Calculated properties

Compound & Space group & Method & Result & observed \\
\hline
YbP & Fm-3m & r2SCAN+D4 & length of lattice vector a 5.588 angstrom & a = 5.542 Å (rock salt (NaCl type), single crystal, 300 K, X-ray diffraction) \\
calciotantite (CaTa$_4$O$_{11}$) & - & B3LYP & length of lattice vector a 6.273 angstrom; unit-cell edge length c 12.332 angstrom & a = 6.213, c = 12.265 Å (diffraction) \\
Co1 Sc2 & I4/mcm & r2SCAN+D3 & length of lattice vector a 6.277 angstrom; unit-cell edge length c 5.582 angstrom & a = 6.374, c = 5.616 Å (CuAl2 type) \\
potassium hydride & Fm-3m & r2SCAN meta-GGA & length of lattice vector a 5.664 angstrom & a = 5.71 Å (powder, 300 K) \\
triclinic CuWO4 & P-1 & vdW-DF-cx & length of lattice vector a 4.682 angstrom; lattice constant b 4.882 angstrom; unit-cell edge length c 5.871 angstrom; interaxial angle alpha 87.70 deg; β 82.89 deg; unit cell angle ∠(a, b) 87.36 deg & a = 4.709, b = 5.845, c = 4.884 Å (triclinic cuproscheelite, powder x-ray diffraction, on the paper's own axes) \\
C14 ScOs$_2$ & - & GGA-PBEsol & length of lattice vector a 5.164 angstrom; unit-cell edge length c 8.454 angstrom & a = 5.179, c = 8.484 Å (C14) \\
Tl2Te & C2/c & LAK & length of lattice vector a 16.853 angstrom; lattice constant b 9.484 angstrom; unit-cell edge length c 33.255 angstrom; β 98.74 deg & - \\
La2ZrS5 & Pnma & r2SCAN+D3 & length of lattice vector a 11.487 angstrom; lattice constant b 8.213 angstrom; unit-cell edge length c 7.391 angstrom & a = 11.478, b = 8.201, c = 7.38 Å (100 K, diffraction, on the paper's own axes) \\